Computed values

r²SCAN+D3(BJ) run on HfZrS₃Te (space group Cm), -1.5% equibiaxial strain in (100) finished: V/N = 24.6 A^3/atom
rigid-ion Morse (force field) run on TiSnO4 (space group I-4m2), +4.5% biaxial strain in the (001) plane finished: V/N = 12.9 A^3/atom
DFT-PBEsol run on Al₅P₂As₂Sb (space group I-4m2) finished: shear modulus (VRH average) = 38.52 GPa, Hill-averaged Young's modulus = 98.29 GPa, c11 = 133.7 GPa, c12 = 31.64 GPa, c13 = 55.58 GPa
DFT-r2SCAN run on wulfenite (PbMoO₄) (space group I4₁/a), at 3 gigapascals (remark: without LO-TO splitting) finished: highest-frequency Γ mode without LO–TO splitting = 890 cm⁻¹ [expt.: PbMoO4 (I41/a) at ambient pressure: highest zone-centre phonon = 866 cm⁻¹ (powder, Raman)]
GW (G0W0 from PBEsol) run on TiSi₂C₃ (space group P3m1), at 20 gigapascals finished: calculated Eg = 1.66 eV
HSE12s run on cubic perovskite BaMoO₃ (space group Pm-3m) (remark: without LO-TO splitting) finished: highest-frequency Γ mode without LO–TO splitting = 554 cm⁻¹
DFT-r2SCAN run on Pd₂Si (space group P4/nmm) finished: density of states within about 0.2 eV of the Fermi energy = 0.126 states/eV per atom, directionally averaged bare plasma frequency = 3.609 eV, ħω_p,ab = 3.724 eV, bare c-axis plasma frequency ωp,c = 3.366 eV, product of resistivity and electron mean free path, averaged over directions = 29.40 10⁻¹⁶ Ω m², ab-plane ρ × λ = 26.89 10⁻¹⁶ Ω m² [expt.: Pd2Si (P-62m): plasma energy = 2.8 eV (Drude fit to optical constants)]
DFT (LDA) run on CsNaS (space group P4/nmm) finished: V/N = 27.7 A^3/atom [expt.: volume = 30.43 Å³/atom (diffraction)]
DFT (LDA) run on YScV₂O₈ (space group I-4m2) finished: CBM effective mass = 1.04 mₑ
r²SCAN+SOC run on PtRhCuAl3 (space group I4/mmm) (remark: doubtful: the cell and its end members may not have kept one structure) finished: energy of mixing ΔE_mix (reference states: Rh₂CuAl₃ and Pt₂CuAl₃, both in space group P4/mmm) = 7.865 meV/atom
DFT-PBEsol run on Mg₂HfZr₇Zn₂ (space group I4mm) finished: density of states within about 0.4 eV of the Fermi energy = 0.925 states/eV per atom
DFT (LDA) run on D019 MoIr₃, +2.4% biaxial (11-20) strain at constant perpendicular cell length finished: density of states within about 0.2 eV of the Fermi energy = 0.655 states/eV per atom
PET-OMat-S (machine-learned potential) run on Al₂BP₂As (space group I-4m2) finished: ΔHf = -0.25 eV atom⁻¹
SOGGA run on CuIrGeS4 (space group Imma) finished: harmonic average of the effective mass of holes over crystal directions = 0.524 mₑ
DFT-PBEsol run on Ta4WMoPt2 (space group Amm2) (remark: without LO-TO splitting) finished: highest-frequency Γ mode without LO–TO splitting = 222 cm⁻¹
PET-MAD-S 1.6 (machine-learned potential) run on TiMoAl (space group P63/mmc) finished: shear modulus (VRH average) = 73.42 GPa, Hill-averaged Young's modulus = 190.0 GPa, c11 = 284.5 GPa, c12 = 131.3 GPa, c13 = 40.44 GPa, c33 = 389.4 GPa